{"compound": "Pt3Ti2Se10", "space_group": "C2/m", "system": "2D form, 2 layers", "method": "HSE12", "ionization energy [eV]": 5.63}
{"compound": "(1 0 0)-oriented Ag2KSbSe4 surface", "space_group": "I-42m", "system": "17.5 Å film", "method": "DFT (PBEsol)", "ionization energy [eV]": 4.58}
{"compound": "BaSeS", "space_group": "Cmcm", "system": "2D form, 2 layers", "method": "r²SCAN+D3(BJ)", "ionization energy [eV]": 4.79}
{"compound": "ScTeI", "space_group": "P3m1", "system": "2D form, 2 layers", "method": "r²SCAN+D3(BJ)", "remark": "doubtful", "ionization energy [eV]": 4.54}
{"compound": "ZrS2", "space_group": "R-3m", "system": "2D form, 3 layers", "method": "rVV10", "ionization energy [eV]": 6.57, "measured": "ZrS2 (P-3m1): ionisation energy = 6.9 eV (single crystal, (001) face, photoemission threshold)"}
{"compound": "(11-20)-oriented Ga2In2PSb3 surface", "space_group": "P3m1", "system": "8.7 Å film", "method": "EV93", "ionization energy [eV]": 4.55}
{"compound": "(1 0 0)-oriented GaMgAs surface", "space_group": "C2", "system": "11.1 Å film", "method": "DFT-LDA", "ionization energy [eV]": 4.40}
{"compound": "AlP3", "system": "(10-11) film, about 10 Å thick, with In for the outermost Al", "method": "DFT (PBEsol)", "ionization energy [eV]": 4.07}
{"compound": "(1 0 0)-oriented BiCuS2 surface", "space_group": "Fdd2", "system": "7.6 Å film", "method": "HSE06 hybrid DFT", "ionization energy [eV]": 4.97}
{"compound": "(11-20)-oriented CdPb4STe4 surface", "space_group": "R-3m", "system": "8.8 Å film", "method": "r2SCAN meta-GGA", "ionization energy [eV]": 4.95}
{"compound": "(1 0 0)-oriented perovskite CoYbO3 surface", "system": "10.8 Å film", "method": "DFT (PBEsol)", "remark": "4f levels left out", "ionization energy [eV]": 4.90}
{"compound": "(1 0 1)-oriented Sr2Sb2Te surface", "space_group": "I4/mmm", "system": "8.3 Å film", "method": "r2SCAN meta-GGA", "ionization energy [eV]": 2.76}
{"compound": "In2Ca2S5", "space_group": "P-3m1", "system": "2D form, 1 layer", "method": "rVV10", "ionization energy [eV]": 5.78}
{"compound": "(0 1 0)-oriented Ba3SiI2 surface", "space_group": "Fddd", "system": "3.5 Å film", "method": "HSE06 hybrid DFT", "ionization energy [eV]": 2.83}
{"compound": "(0 0 1)-oriented SiO2 surface", "space_group": "P21/c", "system": "12.3 Å film", "method": "AM05", "ionization energy [eV]": 8.24, "measured": "SiO2 (amorphous): ionisation energy = 9.4 eV"}
{"compound": "LaAt3", "space_group": "Cmcm", "system": "2D form, 1 layer", "method": "DFT-LDA", "ionization energy [eV]": 5.64}